DFT results

formula	symmetry	case	theory	result	experimental value
rock-salt TmAs	Fm-3m	-	r²SCAN0	ΔH_f -1.88 eV/atom	formation enthalpy = -72.8 kcal/mol, or -1.58 eV/atom (NaCl structure)
In4Te3	Pnnm	cell and ions relaxed in r2SCAN+rVV10	mBJ	theoretical energy band gap 0.34 eV	band gap = 0.48 eV (In4Se3 type, orthorhombic, direct)
γ-CsPbI3	-	-	AM05	V/N 48.7 Å3/atom	volume = 44.51 Å³/atom (295 K, diffraction)
spinel LiTi2O4	Fd-3m	-	LAK	cell parameter a 8.442 Å	a = 8.403 Å (normal spinel, powder x-ray diffraction)
CrCl2	Pnnm	-	DFT (LDA)	ΔH_f -0.97 eV/atom	formation enthalpy = -94.56 kcal/mol (298 K)
zircon GdVO4	-	-	r²SCAN+D3	ΔH_f -3.26 eV/atom	-
cubic Laves phase LuAl2	Fd-3m	-	DFT-PBE	cell parameter a 7.751 Å	a = 7.742 Å (powder XRD)
KLuW2O8	C2/c	-	DFT (LDA)	ω_max(Γ) with LO-TO splitting 941 cm^-1	-